First-principles data

r2SCAN+rVV10 predicts that cubic pyrochlore Cd$_{2}$O$_{7}$Re$_{2}$ has a formation energy from the elements of -1.6 eV atom⁻¹.
hybrid DFT (HSE06) predicts that perovskite YTiO3 [Pnma] has an orientation-averaged shear modulus G of 74.6 GPa, an isotropic Young's modulus of 198 GPa, an isotropic transverse contraction ratio of 0.326, an elastic stiffness coefficient c$_{11}$ of 312 GPa, an elastic stiffness coefficient c$_{12}$ of 163 GPa and an elastic stiffness coefficient c$_{13}$ of 163 GPa.
optB86b-vdW predicts that cerium monosilicide (CeSi) [Pnma, no. 62] has a magnetic moment per atom of 0.4 Bohr magnetons per atom. In experiments on it, the saturation moment per atom is 0.875 μB (orthorhombic FeB-type, single crystal).
DFT (PBE) gives lanthanum calcium oxyborate (Ca$_{4}$LaO(BO$_{3}$)$_{3}$) [Cm, no. 8] an orientation-averaged shear modulus G of 38.2 GPa, an isotropic Young's modulus of 101 GPa, an isotropic transverse contraction ratio of 0.318, an elastic stiffness coefficient c$_{11}$ of 147 GPa, an elastic stiffness coefficient c$_{12}$ of 60.0 GPa and an elastic stiffness coefficient c$_{13}$ of 72.7 GPa.
DFT (PBEsol) gives Cu$_{2}$Y [Imma, no. 74] a volume per atom of 17 A^3/atom. When Cu2Y (Imma) is measured, the volume is 18.07 Å³/atom (diffraction).
LAK gives antifluorite sodium sulfide a formation energy from the elements of -1.3 eV atom⁻¹. As measured, Na2S (Fm-3m) has a formation enthalpy of -372 kJ/mol (cubic, 298 K).
HSE06+D3 predicts that sylvanite AgAuTe$_{4}$ has a B$_{0}$ of 46 GPa. In experiments on it, the bulk modulus is 41.1 GPa (low-pressure monoclinic P2/c, single crystal, 300 K, high-pressure XRD).
rev-vdW-DF2 predicts that Sr-122 (SrFe$_{2}$As$_{2}$) [I4/mmm, no. 139] has a volume per atom of 18 A^3/atom. Experiment gives it a volume of 19.04 Å³/atom (diffraction).
DFT (r2SCAN) predicts that gallium nitride (GaN) (using the r2SCAN-rVV10 relaxed structure) has an electronic dielectric constant of 5.40. Experiment gives it an electronic permittivity of 5.35 (hexagonal, 298 K).
SCAN gives ottemannite tin sesquisulfide [Pnma, no. 62] a formation energy from the elements of -0.5 eV atom⁻¹. Measurements on it find a formation enthalpy of -263.6 kJ/mol (orthorhombic, 298 K).
revPBE+D3 predicts that rubidium hexafluorozirconate (Rb$_{2}$ZrF$_{6}$) [P$\bar{3}$m1, no. 164] has a highest zone-centre mode frequency (LO/TO splitting included) of 552 cm⁻¹.
PBEsol, Reuss's bound at 300 K, on the crystal relaxed again in that predicts that bertrandite Be$_{4}$H$_{2}$O$_{9}$Si$_{2}$ has a B$_{0}$ of 64 GPa. Measurements on Be4H2O9Si2 (Cmc21) find a bulk modulus of 72 GPa (bertrandite, high-pressure X-ray diffraction).
HSE06+D3, Reuss's bound, as under hydrostatic pressure gives otavite (cadmium carbonate) [R$\bar{3}$c, no. 167] a B$_{0}$ of 101 GPa. Experiment gives it a bulk modulus of 98 GPa (powder, 295 K, X-ray P-V data to 7.3 GPa).
SCAN gives orthorhombic chromium arsenide a B$_{0}$ of 107 GPa.
revTPSS predicts that orthorhombic palladium disulfide has a lattice parameter a of 5.456 Å, a lattice parameter b of 5.554 Å and a c-axis length of 7.814 Å. Experimentally, it has a = 5.46, b = 5.541, c = 7.531 Å (powder, on the paper's own axes).
rVV10 gives B2 CuZn a volume per atom of 13 A^3/atom. When it is measured, the volume is 12.77 Å³/atom (diffraction).
HSEsol predicts that Ba4Ga4SnSe12 [P-421c] has a formation energy from the elements of -1.4 eV atom⁻¹.
HSEsol predicts that GeMnRu$_{2}$ [Fm$\bar{3}$m, no. 225] has a volume per atom of 13 A^3/atom.
B3LYP gives NdScO3 [Pnma] (remark: of the electrons alone, at long wavelengths) a refractive index n of 2.06 and a birefringence δ of 0.0495. When NdScO3 (Pnma) is measured, the refractive index is 2.15 (film, ellipsometry at 400 nm).
DFT (r2SCAN) gives rock-salt rubidium bromide [Fm$\bar{3}$m, no. 225] (crystal structure from r2SCAN with D4 dispersion) (remark: of the electrons alone, at long wavelengths) a refractive index n of 1.56 and a birefringence δ of 0.000. Experimentally, it has a refractive index of 1.553 (powder, at 589 nm, grain immersion in white light).
r2SCAN+rVV10 gives B20 chromium monosilicide a magnetic moment per atom of 0.3 Bohr magnetons per atom.
PBE0 predicts that UAs2 [P4/nmm] (remark: in its own antiferromagnetic order) has a magnetic moment per atom of 0.0 Bohr magnetons per atom.
optB88-vdW predicts that A15 V3Sn [Pm-3n] has a V spin moment of 0.00 μB.
vdW-DF3-opt2 gives ferroelectric sodium nitrite (remark: without LO-TO splitting) a highest-frequency Γ mode without LO–TO splitting of 1312 cm⁻¹. In the lab, NaNO2 (Imm2) shows a highest zone-centre phonon of 1320 cm⁻¹ (ferroelectric, 298 K, nu1 internal mode, A1; only TO frequencies listed).
BLYP predicts that AuCu3-type Pt$_{3}$Tm (remark: 4f moments left out) has a magnetic moment per atom of 0.0 Bohr magnetons per atom.
B3LYP predicts that monoclinic NiP2 [C2/c] has a formation energy from the elements of -0.4 eV atom⁻¹. Experimentally, it has a formation enthalpy of -129 kJ/mol (powder, thermochemical tables).
hybrid DFT (HSE06) gives CdSc2S4 [Fd-3m] a formation energy from the elements of -1.8 eV atom⁻¹.
RPBE gives rock-salt BaSe [Fm-3m] a calculated minimum direct band gap of 2.43 eV. Experiment gives it a smallest direct gap of 3.66 eV (NaCl type, single crystal, 2 K, direct gap at X point).
DFT (PBE) predicts that BiMn$_{2}$O$_{5}$ [Pbam, no. 55] has a lattice parameter a of 7.594 Å, a lattice parameter b of 8.615 Å and a c-axis length of 5.766 Å. Measurements on it find a = 7.54, b = 8.534, c = 5.766 Å (diffraction, on the paper's own axes).
HSEsol predicts that sinoite (disilicon dinitride oxide) has a calculated minimum direct band gap of 6.55 eV.
DD-r2SCANH with spin-orbit coupling gives orthorhombic lanthanum scandate [Pnma, no. 62] (structure relaxed at the r²SCAN level) a calculated electronic band gap of 6.6 eV. Experiment gives LaScO3 (Pnma) a band gap of 6.0 eV (onset of optical conductivity).
DFT (r2SCAN) predicts that delta-niobium nitride has an elastic stiffness coefficient c$_{33}$ of 703 GPa, an elastic stiffness coefficient c$_{44}$ of 73.7 GPa and an elastic stiffness coefficient c$_{66}$ of 73.7 GPa. Experiment gives NbN (Fm-3m) a C44 of 117 GPa (295 K, neutron scattering).